Computed values

* WZnSi2 [I-4m2, No. 119]: r2SCAN lowest zone-center optical phonon frequency (negative if imaginary) 121.6 cm-1
* C7H5Br2NO2 [P-1, No. 2], uniaxial strain ε = -1% along [001]: r2SCAN+rVV10 (remark: doubtful) average electron effective mass 5.23 m0
* LaTeSe2O [P4/nmm, No. 129]: r2SCAN formation energy -1.75 eV per atom
* Sr2Fe3O5 [Cmmm, No. 65], FM: HSE06 magnetic moment 1.20 μB per atom
* Ni5SnSb [P4/mmm, No. 123]: vdW-DF-cx calculated bandgap energy 0.00 eV
* Mn2HgS2Te [I-4m2, No. 119]: PBEsol (remark: not the ground state) calculated density 5.525 g/cm^3, average nearest-neighbour interatomic distance 2.462 Å, lattice parameter a 4.123 Å, mean bond length between the Mn site and its 4 nearest neighbours 2.534 Å
* Pb7SiC4 [P3m1]: PET-MAD-S 1.6 (machine-learned potential) C44 4.70 GPa, isotropic Poisson ratio (VRH) 0.378, longitudinal acoustic velocity (polycrystalline average) 2.583 km s⁻¹, speed of sound (shear waves, polycrystal) 1.146 km s⁻¹, ΘD (elastic) 132.7 K
* ReAu3Cu [C2/c, No. 15], -3% (100) biaxial strain, out-of-plane dimension fixed: r2SCAN electronic DOS in a window of about ±0.2 eV centered on the Fermi energy 0.492 states/eV per atom, spin polarization ratio near the Fermi energy 18.00 %, largest on-site spin moment 1.651 Bohr magnetons
* SiTe2 [I4/mcm, No. 140], at a pressure of 4.5 GPa: r2SCAN average volume per atom 24.6 Å³ per atom
* Ba2LaRuO6 [R-3], +1.6% uniaxial strain along [1-100]: mBJ largest on-site spin moment 2.116 Bohr magnetons [measured: unstrained Ba2LaRuO6 (P-1): ordered moment = 1.96 μB (powder, for Ru, neutron diffraction)]
* Ta5Ru [Cmmm, No. 65], applied [010]–[100] shear of +3%: HISS+SOC calculated bandgap energy 0.00 eV
* NbWMo2Co12 [P-6m2, No. 187]: PET-OMat-S (machine-learned potential) isotropic shear modulus μ (Hill approximation) 123.9 GPa, Young's modulus E in the Hill approximation 315.1 GPa, C11 410.9 GPa, C12 165.3 GPa, C13 120.8 GPa, C33 434.5 GPa
* GaAlPAs [Pmm2, No. 25]: GW (G0W0@r2SCAN) calculated min. direct gap 2.258 eV
* NaC9H7O7 [P-1, No. 2], uniaxial strain ε = -1.5% along [001]: r2SCAN (remark: without LO-TO splitting) highest phonon wavenumber at q = 0 (without LO–TO splitting) 3610 cm-1
* PtGe3SSe3 [Cm, No. 8]: PET-OMat-S (machine-learned potential) lowest zone-center optical phonon frequency (negative if imaginary) 26.47 cm-1
* Zr2WGe2 [P4/mbm, No. 127]: HSE06 (remark: without LO-TO splitting) highest phonon wavenumber at q = 0 (without LO–TO splitting) 303 cm-1
* TiMoGe2Si2 [F222]: PET-OMat-S (machine-learned potential) formation energy -0.37 eV per atom
* YScN2 [R-3m, No. 166]: PBEsol calculated bandgap energy 0.00 eV
* Al2Ti2O7 [C2/c, No. 15]: HSE06+BSE binding energy E_bind of the lowest momentum-direct exciton 1.802 eV, first bright exciton energy EX 3.683 eV, refractive index at 589 nm including excitonic effects 1.988
* CaNi3SiGe3O12 [R-3, No. 148]: MS1 (remark: doubtful: it includes the strain energy of another functional's geometry) formation energy -1.68 eV per atom
* rhombohedral AgBiSe2, at a pressure of 1.5 GPa: M11 calculated min. direct gap 5.462 eV, median energy of optical transitions 7.082 eV
* TiPdGe [P-6m2, No. 187]: PBEsol (remark: doubtful) average Fermi velocity 2.966 10⁵ m/s
* Sr2InBiO2Te3 [Cm, No. 8]: HSE06 calculated bandgap energy 0.79 eV
* La3Cu [Pnma, No. 62]: PBEsol average volume per atom 29.3 Å³ per atom
* ordered Sn0.25Si0.25Ge0.5 [Amm2, No. 38]: MS1 formation energy 0.09 eV per atom
* Mg2Sc2Pd3Pt9 [Fmm2, No. 42]: BEEF-vdW (remark: doubtful: it includes the strain energy of another functional's geometry) energy relative to the I4/mmm ordering 0.629 meV atom⁻¹
* Li2NiBr5 [Cm], +0.8% biaxial strain in the (010) plane: HSE06 calculated bandgap energy 1.00 eV
* Ag5FCl4 [I4/mmm]: PBEsol average volume per atom 20.4 Å³ per atom
* ilmenite-type CoTiO3: HSE06 (remark: not the ground state) magnetic moment 0.00 μB per atom
* Pt5PbP [P4/mmm, No. 123], +1.2% (110) biaxial strain: r2SCAN lattice parameter a 3.984 Å, c-axis lattice parameter 7.377 Å, calculated density 17.22 g/cm^3, average nearest-neighbour interatomic distance 2.540 Å, minimum first-shell distance around P 2.440 Å, longest P–X distance (X = first-shell neighbor) 2.440 Å
* ordered Ir2Si0.5Ge0.5 [Pmn21, No. 31]: PBEsol average volume per atom 13.8 Å³ per atom
* Mg3Sc2Co2 [C2/m, No. 12], uniaxial strain ε = -0.8% along [001]: vdW-DF electronic DOS in a window of about ±0.2 eV centered on the Fermi energy 0.700 states/eV per atom